Calculated properties

| compound | symmetry | system | method | remark | volume [Å³/atom] | measured |
|---|---|---|---|---|---|---|
| ordered Ge1.5Sn1.5N4 | P-6 | under biaxial strain of -2.4% in the (0001) plane | PET-MAD-S 1.6 (machine-learned potential) | - | 13.8 | - |
| MnRu3 | R-3m | - | GGA-PBEsol | not the ground state | 13.5 | - |
| ordered In0.4Ga0.2Al0.4P | R3m | [1-100] axis strained uniaxially by +3.6% | SevenNet-l3i5 (machine-learned potential) | - | 23.3 | - |
| wurtzite carborundum | - | hexagonal wurtzite as starting point | GGA-PBE | - | 10.5 | volume = 10.34 Å³/atom (diffraction) |